{"compound": "La2GaAlO6", "space_group": "P4/mmm", "method": "MACE-MPA-0 (machine-learned potential)", "shear modulus (Hill average) [GPa]": 108.5, "Young's modulus (Hill average) [GPa]": 274.8, "elastic constant C11 [GPa]": 323.2, "elastic constant C12 [GPa]": 132.8, "elastic constant C13 [GPa]": 133.2, "elastic constant C33 [GPa]": 321.1}
{"compound": "In3Al2As5", "space_group": "Cm", "system": "(001) in-plane biaxial strain of -1.5%", "method": "SevenNet-0 (machine-learned potential)", "energy relative to the unstrained cell [meV/atom]": 3.020, "mean in-plane stress, positive in tension [GPa]": -1.198}
{"compound": "BaCaTi2O6", "space_group": "Pmm2", "system": "uniaxially strained by +4.5% along [010], zero transverse strain", "method": "PBE", "calculated band gap [eV]": 2.0}
{"compound": "Mn3PtRu2Sb3", "space_group": "P3m1", "method": "PET-OMat-S (machine-learned potential)", "remark": "without LO-TO splitting", "highest zone-center phonon frequency [cm-1]": 201}
{"compound": "W2MoSi6", "space_group": "C222", "system": "(100) in-plane biaxial strain of -1.2%", "method": "PBEsol", "remark": "without LO-TO splitting", "highest zone-center phonon frequency [cm-1]": 438}
{"compound": "LuAlZrO5", "space_group": "Amm2", "system": "at 6 GPa", "method": "HSE06", "calculated smallest direct gap [eV]": 5.401}
{"compound": "Hf3SnO8", "space_group": "P-43m", "method": "PBE0", "calculated band gap [eV]": 6.5}
{"compound": "InAl2As2Sb", "space_group": "Cm", "method": "GW (G₀W₀@PBE)", "calculated band gap [eV]": 1.3}
{"compound": "Cu5NiSn2", "space_group": "Pmm2", "method": "BLYP", "formation energy [eV/atom]": 0.1}
{"compound": "Pb3WO5BrCl", "space_group": "Cmcm", "system": "-3% biaxial strain in the (010) plane, other dimensions held", "method": "PBEsol0", "calculated smallest direct gap [eV]": 4.251}
{"compound": "Mn6GaSn", "space_group": "P-6m2", "system": "uniaxially strained by +1.6% along [0001], zero transverse strain", "method": "PBEsol", "density of states within about 0.2 eV of the Fermi level [states/eV per atom]": 1.367, "spin polarisation near the Fermi level [%]": 43.07, "largest spin moment on one atom [μB]": 1.551, "energy relative to the unstrained cell [meV/atom]": 2.721, "uniaxial stress, positive in tension [GPa]": 4.977}
{"compound": "Sm2YCdZn4", "space_group": "R-3m", "method": "LDA", "formation energy [eV/atom]": -0.3}
{"compound": "GaAl3N4", "space_group": "P-4m2", "system": "-1.2% biaxial strain in the (110) plane", "method": "TASK", "mean electron effective mass [m_e]": 0.36}
{"compound": "rutile SnO2", "system": "(001) in-plane biaxial strain of +2%", "method": "PBE", "remark": "doubtful", "calculated smallest direct gap [eV]": 0.498, "expt.": "unstrained SnO2 (P42/mnm): band gap = 3.6 eV (0 K)"}
{"compound": "HfZrSnSe6", "space_group": "P3m1", "method": "HSE06@PBE", "calculated smallest direct gap [eV]": 1.841}
{"compound": "InGaAl3As5", "space_group": "R3m", "system": "under biaxial strain of +1.5% in the (0001) plane, other dimensions fixed", "method": "GFN1-xTB (tight binding)", "energy relative to the unstrained cell [meV/atom]": 4.386, "mean in-plane stress, positive in tension [GPa]": 1.986}
{"compound": "Ba2FeTaO6", "space_group": "P4/mmm", "method": "PBE", "volume [Å³/atom]": 14}
{"compound": "SnSeS", "system": "atomically thin sheet", "method": "PBEsol", "calculated band gap [eV]": 1.1}
{"compound": "CsNbWO6", "space_group": "Imma", "system": "under biaxial strain of +4.5% in the (100) plane, other dimensions fixed", "method": "r2SCAN", "hole mass (harmonic mean over directions) [m_e]": 1.780, "energy relative to the unstrained cell [meV/atom]": 57.12, "mean in-plane stress, positive in tension [GPa]": 12.08}
{"compound": "hcp Al", "space_group": "P63/mmc", "method": "LDA", "volume [Å³/atom]": 16, "expt.": "Al (Fm-3m): volume = 16.60 Å³/atom (diffraction)"}
{"compound": "Pb4C3Ge", "space_group": "P-4m2", "method": "PET-OMat-S (machine-learned potential)", "lowest optical phonon at the zone centre (negative if imaginary) [cm⁻¹]": 39.77}
{"compound": "CuGaSSe", "space_group": "Cc", "method": "RPBE", "mean electron effective mass [m_e]": 0.08}
{"compound": "AlInGa2O6", "space_group": "P-3m1", "system": "(10-10) in-plane biaxial strain of +0.75%", "method": "PBE", "lattice constant c [Å]": 12.19, "density [g/cm³]": 5.642, "mean distance to the nearest neighbour [Å]": 1.984, "shortest distance from Ga to its first shell of neighbours [Å]": 1.871, "longest distance from Ga to its first shell of neighbours [Å]": 2.032, "strain normal to the (10-10) plane [%]": -0.784}
{"compound": "AlBNP", "space_group": "Amm2", "method": "r2SCAN+rVV10", "formation energy [eV/atom]": -0.2}
{"compound": "Ni3Ga2Sn2", "space_group": "Cm", "system": "+2% uniaxial strain along [100]", "method": "MACE-MPA-0 (machine-learned potential)", "volume [Å³/atom]": 17}
{"compound": "TiPtS2Se2", "space_group": "P2/m", "method": "PBE", "remark": "doubtful: the gap is so narrow that the bands may be crossed or inverted", "calculated band gap [eV]": 0.1}
{"compound": "Ta2O5", "space_group": "I4/mmm", "method": "PBEsol", "lowest optical phonon at the zone centre (negative if imaginary) [cm⁻¹]": -177.0, "mean electronic relative permittivity": 4.199, "long-wavelength refractive index (mean over directions)": 2.049, "expt.": "Ta2O5 (phase not stated): electronic permittivity = 4.84 (refractive index squared), refractive index = 2.27 (at 488 nm)"}
{"compound": "PtNi3Si4", "space_group": "Cmc21", "method": "rSCAN", "calculated band gap [eV]": 0.0}
{"compound": "CdMn3Te4", "space_group": "P-3m1", "system": "at 4.5 GPa", "method": "PBE", "net magnetic moment [μB/atom]": 0.6}
{"compound": "ScLuO3", "space_group": "P3m1", "system": "+1.6% biaxial strain in the (0001) plane", "method": "LDA", "energy relative to the unstrained cell [meV/atom]": 5.600, "mean in-plane stress, positive in tension [GPa]": 4.897}
{"compound": "GdGa3O6", "space_group": "Cm", "system": "same cell size and shape as InGa3O6", "method": "PBEsol", "net magnetic moment [μB/atom]": 0.7}
{"compound": "GeSb2Te4", "system": "sheet", "method": "PBEsol", "remark": "doubtful", "ionization energy [eV]": 4.6}